DFT results

Task: estimate the r²SCAN+D3(BJ) result for Ge2H6Cl5SeTa (space group Cmc21).
Answer: directional harmonic mean hole mass ⟨1/m_h*⟩⁻¹ 5.359 m_0

Q: What does r2SCAN give for Cu₅AgP (space group P4/mmm) (+2.25% shear deformation between [110] and [001])?
A: The near-Fermi-level density of states (DOS, window half-width ≈ 0.2 eV) is 0.315 states/eV per atom, the E_strain is 0.672 meV/atom and the σ_shear is 0.726 GPa.

Q: What does HSE06 give for Sr₂Pd₃ZnGe₄ (space group P4̄m2) (-1% [001] uniaxial strain)?
A: The calculated VBM–CBM gap is 0.00 eV.

Q: What does r2SCAN give for scheelite lutetium vanadate ((110) in-plane biaxial strain of -3.6%, no out-of-plane cell relaxation) (remark: doubtful)?
A: The directional harmonic mean hole mass ⟨1/m_h*⟩⁻¹ is 1.807 m_0.

Q: What does CHGNet 0.3.0 (machine-learned potential) give for Ba₃FeTa₂O₉ (space group P3̄m1)?
A: The Voigt–Reuss–Hill shear modulus is 21.79 GPa, the VRH Young's modulus is 61.90 GPa, the second-order elastic constant C11 is 184.4 GPa, the second-order elastic constant C12 is 104.6 GPa, the second-order elastic constant C13 is 94.47 GPa and the second-order elastic constant C33 is 210.3 GPa.

Task: estimate the HSE12 result for CrSCl (chromium thiochloride) (space group Pmmn).
Answer: calculated VBM–CBM gap 2.38 eV

Q: What does revTPSS give for perovskite SrVO₃ (+6.75% shear deformation between [110] and [001]) (remark: doubtful)?
A: The E_strain is 19.20 meV/atom and the σ_shear is 8.019 GPa.

Task: estimate the HSE06 result for Mg₆S₄SeTe (space group Cm).
Answer: calculated minimum direct band gap 2.726 eV

Q: What does PBEsol give for AgHBr₂ (space group I4/mcm)?
A: The directional harmonic mean hole mass ⟨1/m_h*⟩⁻¹ is 1.284 m_0.

Task: estimate the rev-vdW-DF2 result for GeAs₂Te₄ (space group R3̄m) (-2% [112̄0] uniaxial strain).
Answer: a 4.116 Å, length of lattice vector c 40.00 Å, calculated density 6.297 g/cm^3, average distance from each atom to its closest neighbor 2.888 Å, distance from arsenic to the closest atom in its first coordination shell 2.842 Å and largest As–ligand distance in the first coordination shell 3.012 Å
In the lab, unstrained GeAs2Te4 (trigonal, R-3m) shows a = 4.083, c = 40.38 Å and a density of 6.26 g/cm³ (X-ray density).

Task: estimate the HSE06 result for ordered PbMg₃Se₃.₅S₀.₅ (space group Cm).
Answer: calculated VBM–CBM gap 1.59 eV

Q: What does PET-OMat-S (machine-learned potential) give for Cr₈Al (space group I4/mmm)?
A: The average volume per atom is 11.8 Å³/atom.

Task: estimate the PBEsol result for MoZn (space group I4/mmm) ((100)-plane biaxial strain: -1%).
Answer: average volume per atom 14.4 Å³/atom

Q: What does SevenNet-0 (machine-learned potential) give for WMn₂Ge (space group P4/mmm) ((001)-plane biaxial strain: +0.75%) (remark: doubtful: it relaxed to a cell whose proportions differ from the given one's by over 8%)?
A: The average volume per atom is 13.3 Å³/atom.

Q: What does OFR2 give for L10 iron platinum (pressure: 8 GPa)?
A: The average volume per atom is 13.1 Å³/atom.
Measurements on FePt (P4/mmm) at ambient pressure find a volume of 13.80 Å³/atom (diffraction).

Q: What does MACE-MPA-0 (machine-learned potential) give for ScLu2TaO7 (space group Cmcm)?
A: The Voigt–Reuss–Hill shear modulus is 93.04 GPa, the VRH Young's modulus is 237.3 GPa, the VRH Poisson's ratio is 0.275, the longitudinal sound velocity v_l (polycrystalline) is 6.006 km s⁻¹, the isotropic aggregate V_S is 3.344 km s⁻¹ and the Debye temperature from elastic constants is 478.0 K.

Task: estimate the PET-OMat-S (machine-learned potential) result for InGa₅AsSb₅ (space group P3m1).
Answer: ΔH_f -0.16 eV/atom

Task: estimate the r2SCAN result for Sc2Ti6N (space group Fm-3m) (+3% uniaxial strain along [001]).
Answer: near-Fermi-level density of states (DOS, window half-width ≈ 0.2 eV) 1.251 states/eV per atom, E_strain 2.252 meV/atom and applied uniaxial stress (σ > 0 for tension) 1.447 GPa

Q: What does r2SCAN give for VRuCoNi (space group Pmmm) (remark: doubtful)?
A: The near-Fermi-level density of states (DOS, window half-width ≈ 0.2 eV) is 0.579 states/eV per atom, the Fermi velocity averaged over the Fermi surface is 3.890 10⁵ m/s, the spin polarization P close to the Fermi level is -41.17 %, the largest atomic spin magnetic moment is 1.630 μ_B and the orbital contribution to the magnetic moment of the most magnetic element is 0.063 μ_B.

Task: estimate the PBEsol result for Sc₂C₃N₆ (space group R3̄c) (pressure: 5 GPa).
Answer: average volume per atom 12.5 Å³/atom

Task: estimate the DD-RSH-CAM result for CsRb2Ag3As2 (space group R-3m) (-3% biaxial strain in the (0001) plane).
Answer: calculated VBM–CBM gap 2.14 eV

Task: estimate the PBEsol result for Na₃BrI₂ (space group Imm2) (in the Ag₃BrI₂ lattice).
Answer: directional harmonic mean hole mass ⟨1/m_h*⟩⁻¹ 1.480 m_0

Q: What does r2SCAN give for Ta10Nb3 (space group P-1)?
A: The average volume per atom is 18.1 Å³/atom.

Task: estimate the r2SCAN result for RbNbO₃ (rubidium niobate) (space group R3m).
Answer: calculated VBM–CBM gap 3.05 eV

Q: What does MACE-MPA-0 (machine-learned potential) give for NiCu₄ (space group P4₂/m)?
A: The ΔH_f is 0.01 eV/atom.

Task: estimate the HSE06 result for Cu4In2SnSb (space group Pm).
Answer: ΔH_f 0.01 eV/atom

Task: estimate the LDA+U result for Ca₂CuInO₃S (space group P4/nmm) (in the Sr₂CuInO₃S lattice).
Answer: calculated minimum direct band gap 0.323 eV

Q: What does PBEsol give for CaLaPd2Si4 (space group Amm2)?
A: The Debye temperature from elastic constants is 361.4 K.

Task: estimate the HSE06 result for NaCdAsO₄ (space group I4̄).
Answer: electron effective mass m* 0.45 m_0

Task: estimate the TASK result for MgCd3S4 (space group R3m).
Answer: electron effective mass m* 0.25 m_0

Task: estimate the rev-vdW-DF2 result for α-As2Te3 (space group C2/m) (-2.4% biaxial strain in the (100) plane).
Answer: average volume per atom 27.9 Å³/atom
Measurements on unstrained As2Te3 (C2/m) find a volume of 28.45 Å³/atom (diffraction).

Q: What does GFN1-xTB (tight binding) give for IrRu₇ (space group Fm3̄m) (+0.75% shear deformation between [110] and [001])?
A: The E_strain is 0.457 meV/atom and the σ_shear is 1.424 GPa.